First-principles data

Ni3PdSi4 [P21/m], (010) surface, 8.5 Å thick by r2SCAN meta-GGA -> calculated band gap 0.00 eV
ordered PbSe0.625S0.375, 2D sheet by revTPSS -> ionization potential 4.43 eV
HfZrN2 [I41/amd] by r2SCAN meta-GGA -> density of states within about 0.2 eV of the Fermi level 0.300 states/eV per atom
ZrGe2SiO8 [Pm] by r2SCAN meta-GGA -> volume 9.8 Å³/atom
wurtzite lithium bromide [P63mc], neutral Br-site vacancy, supercell of 36 atoms by r²SCAN+rVV10 -> calculated widest gap near the Fermi level 3.506 eV, calculated gap between filled and empty levels 1.007 eV [observed: undoped LiBr (Fm-3m): optical gap = 7.2 eV (lowest absorption peak)]
orthorhombic tridymite (SiO2) [C2221], (110) surface, 4.4 Å film by DFT (PBEsol) -> ionization potential 8.36 eV [observed: SiO2 (amorphous): ionisation energy = 9.4 eV]
Mo3NaSe3 [P63/m], (0001) surface, 4.5 Å thick by DFT (PBE) -> mean distance to the nearest neighbour 2.644 Å, distance between the film's outermost nuclei 2.316 Å, shortest distance between two atoms 2.559 Å
zinc-blende hafnium carbide [F-43m], (110) surface, 14.3 Å thick by revTPSS -> calculated smallest direct gap 0.441 eV
bismuth telluride [R-3m], 2D sheet, 3-layer stack by HSE06 hybrid DFT -> ionization potential 5.14 eV [observed: Bi2Te3 (R-3m): ionisation energy = 5.3 eV (photoemission threshold)]
Sc2CSe [P3m1], (11-20) surface, 7.6 Å thick by DFT (PBE) -> calculated smallest direct gap 1.230 eV
ordered Ge0.5Si0.5O2 [Pc], (010) surface, 7.1 Å thick by PBE0@PBE -> calculated smallest direct gap 5.728 eV
NiCoHfSi2 [I-4m2] by SevenNet-l3i5 (machine-learned potential) -> elastic constant C44 62.38 GPa, Poisson's ratio (Hill average) 0.380, longitudinal speed of sound in a polycrystal 5.576 km/s, transverse speed of sound in a polycrystal 2.455 km/s, elastic Debye temperature 346.6 K
Si4GeC3 [P-43m] by rSCAN -> volume 12.7 Å³/atom
SnGe [F-43m] by GFN1-xTB (tight binding) -> shear modulus (Hill average) 22.33 GPa, Young's modulus (Hill average) 60.11 GPa, energy of mixing from Ge and Sn in the Fd-3m structure -189.8 meV/atom, Poisson's ratio (Hill average) 0.346, longitudinal speed of sound in a polycrystal 4.107 km/s, transverse speed of sound in a polycrystal 1.994 km/s
FeCo [Cmme], (010) surface, 8.1 Å thick by DFT (PBE) -> mean distance to the nearest neighbour 2.410 Å, distance between the film's outermost nuclei 6.087 Å, shortest distance between two atoms 2.380 Å
alpha-PbO2-type tin dioxide [Pbcn], (010) surface, 8.7 Å thick by revPBE+D3(BJ) (remark: doubtful: it includes the strain energy of another functional's geometry) -> surface energy 1.70 J/m2
InGaNAs [P3m1] by DFT-LDA -> lattice constant a 3.538 Å, lattice constant c 6.623 Å, density 6.325 g/cm³, mean distance to the nearest neighbour 2.209 Å, shortest distance between two atoms 2.093 Å
FeSr2H6 [Fm-3m] by DFT (PBE) -> volume 11.5 Å³/atom
Pb2ZrTiO6 [Pmm2], Hf substituting for Zr, 1 in 4 by DFT (PBE) -> lattice constant a 4.030 Å, lattice constant b 7.975 Å, lattice constant c 4.456 Å, mean distance from the doped site to its 5 nearest neighbours 2.058 Å, change in volume per atom -0.682 %
Ir3Hf, (111)-oriented film, ca. 9 Å thick, outermost hafnium exchanged for tantalum by DFT (PBEsol) -> mean distance to the nearest neighbour 2.666 Å, height between the outermost atoms 6.662 Å, distance from a replaced site to the nearest atom of the rest of the film 2.639 Å
Ge2Sb4SeTe7 [P1], neutral Te-site vacancy (site 5 of 7), 28-atom supercell, elemental reference states by DFT-LDA (remark: doubtful: it includes the strain energy of another functional's geometry) -> formation energy 1.55 eV
ZnSiN2 [R3m] by DFT (PBEsol) -> electron effective mass 0.22 m_e
tin carbide [P63mc], (10-10) surface, H-terminated 12.3 Å slab by vdW-DF-C09 -> electron affinity 2.70 eV
Li2ZrF6 [P-31m], (10-10) surface, 8.6 Å film by DFT (PBEsol) -> ionization potential 8.80 eV
TiHfSrBaO6 [Pmm2] by r²SCAN+D3(BJ) -> calculated band gap 3.01 eV
InBPSb [P3m1], (11-20) surface, 7.8 Å thick by DFT (PBEsol) -> ionization potential 4.75 eV
ordered Al1.5Ga0.5O3 [Cm], Ge-for-Ga substitution, 1-in-4 replacement by DFT-LDA (remark: doubtful: it includes the strain energy of another functional's geometry) -> substitution energy 2.91 eV
SnBaS2, (010)-oriented film, ca. 12 Å thick, outermost barium exchanged for lead by DFT-LDA -> electron affinity 3.50 eV
AlGaSc6C2 [P4/mmm], neutral native Ga interstitial, 30-atom supercell, elemental reference states by optB88-vdW (remark: doubtful: it includes the strain energy of another functional's geometry) -> formation energy 1.64 eV
cobalt metavanadate [C2/m], neutral vanadium-site vacancy, 27-atom supercell, elemental reference states by DFT (PBEsol) (remark: doubtful) -> formation energy 8.97 eV
SiSSe [P3m1], Sb-for-Si substitution, 1-in-9 replacement by HSEsol -> calculated widest gap near the Fermi level 0.503 eV, calculated gap between filled and empty levels 0.000 eV
ordered WGe0.5Si1.5 [P4mm], (110) surface, 9.2 Å thick by MACE-MPA-0 (machine-learned potential) -> surface energy 1.75 J/m2